layered Li2MnO3, +1.6% uniaxial strain along [010]
functional: DFT (LDA)
maximum site-projected spin moment: 2.523 μB
total energy per atom referenced to zero strain: 1.470 meV/atom
uniaxial stress σ (positive in tension): 4.177 GPa
expt.: unstrained Li2MnO3 (C2/m): ordered moment = 2.296 μB (single crystal, for Mn, 10 K, single-crystal neutron diffraction)